Within r2SCAN, hexagonal Mn3Ru3BAs2 (space group P-62m) is found to have a volume of 13.2 Å³ per atom.
scheelite-type CaSeO4 was studied in HSE06, where its volume equals 12.5 Å³ per atom.
rhombohedral BaTcBr6 (space group R-3m) was studied in r2SCAN+rVV10, where its volume equals 30.7 Å³ per atom.
Within r2SCAN, TmTaIr6 (space group P4/mmm) is found to have a volume of 15.4 Å³ per atom.
triclinic ZnAuF5 (space group P-1) was studied in r2SCAN, where its net moment equals 0.00 μB per atom.
Within PBE, Ag2TeS (space group P21/c) is found to have a theoretical least direct gap of 0.98 eV.
K2TaSbO6 (space group C2/m) was studied in r2SCAN, where its density equals 5.03 g/cm³, its energy above competing phases equals 41 meV/atom and its cohesive energy equals 5.24 eV/atom.
Ba3CuGe5 (space group P31m) was studied in r2SCAN+rVV10, where its volume equals 26.6 Å³ per atom.
antiperovskite Lu3InN (space group Pm-3m) was studied in r2SCAN, where its shear modulus equals 79.6 GPa and its Young's modulus equals 190 GPa.
Within r2SCAN, tetragonal La12Mg3Ni2 (space group I4/mmm) is found to have a net moment of 0.14 μB per atom.
orthorhombic ScNiB2 (space group Pnma) (spin polarisation off) was studied in r2SCAN, where its volume equals 10.3 Å³ per atom.
Within r2SCAN, hexagonal K5AuAs2 (space group P63/mmc) is found to have an energy of formation of -0.57 eV per atom.
orthorhombic PaSiN3 (space group Pnma) was studied in r2SCAN, where its net moment equals 0.00 μB per atom.
Within r2SCAN, FePd2Be3 (space group P4/mmm) is found to have a shear modulus of 76 GPa and a Young's modulus of 197 GPa.
Within PBE, DyNi2Si2 (space group I4/mmm) is found to have a density of 7.43 g/cm³, an energy above competing phases of -67 meV/atom and a states at Fermi level of 0.64 per eV per atom.
orthorhombic Ni2MoO4 (space group Cmmm) was studied in r2SCAN+U, where its energy of formation equals -1.40 eV per atom.
Within r2SCAN, monoclinic CsFeO(SO4) (space group P21) is found to have a volume of 19.0 Å³ per atom.
Within a test of r2SCAN+U's magnetic order (no splitting calculated), Ca2BiCrO6 (space group Cmc21) is found to have a mean altermagnetic splitting in HSE06 of 0.000 eV.
rhombohedral CaBe2TeO6 (space group R-3) was studied in r2SCAN, where its density equals 4.25 g/cm³, its energy above competing phases equals 46 meV/atom and its cohesive energy equals 5.23 eV/atom.
Within r2SCAN, PbTh2O4F2 (space group P-3m1) is found to have a density of 9.26 g/cm³, an energy above competing phases of 31 meV/atom and a cohesive energy of 6.71 eV/atom.
monoclinic TiVCl4 (space group P2/c) was studied in r2SCAN+U+rVV10, where its net moment equals 0.00 μB per atom.
Within HSE06, triclinic MgPuO2(OH)4·2H2O (space group P-1) is found to have a theoretical band gap of 3.23 eV.
Within PBE, MnB (space group Cmcm) is found to have a volume of 8.3 Å³ per atom. When MnB (Pnma) is measured, the volume is 8.58 Å³/atom (diffraction).
cubic Mg2HfO4 (space group Fd-3m) was studied in r2SCAN+U, where its density equals 6.07 g/cm³ and its energy above competing phases equals 78 meV/atom.
Within r2SCAN, cubic RbTlF3 (space group Fm-3m) is found to have a density of 5.42 g/cm³ and a cohesive energy of 3.48 eV/atom.
Within r2SCAN+rVV10, rhombohedral NiPSe3 (space group R-3) is found to have a net moment of 0.00 μB per atom.
NiCoFe4O8 (space group R3m) was studied in r2SCAN+U, where its largest atomic moment equals 3.95 μB, its magnetisation equals 0.71 T and its lead of parallel spins over the best other order equals -152 meV per magnetic atom. As measured, Co0.5Ni0.5Fe2O4 (cubic spinel, Fd-3m) has a saturation moment per atom of 0.3471 μB (nanostructure, 10 K, vibrating sample magnetometry).
tetragonal BiUSe (space group P4/nmm) was studied in r2SCAN, where its energy of formation equals -1.07 eV per atom.
Within r2SCAN, tetragonal Ce2Pt2In (space group P4/mbm) is found to have a largest atomic moment of 0.81 μB, a magnetisation of 0.17 T, a size of the spin polarisation at Fermi level of 60 % and a lead of parallel spins over the best other order of 0.0 meV per magnetic atom.
Within r2SCAN+U, hexagonal LiFeO2 (space group P-6m2) is found to have a volume of 10.0 Å³ per atom.
orthorhombic ThTi2N4 (space group Pbcm) was studied in r2SCAN, where its density equals 7.64 g/cm³, its energy above competing phases equals 62 meV/atom and its cohesive energy equals 6.62 eV/atom.
tetragonal BaTe2 (space group I4/mcm) was studied in PBEsol, on the structure from r2SCAN+rVV10, of the electrons alone, where its refractive index in PBEsol equals 2.989 and its birefringence in PBEsol equals 0.672.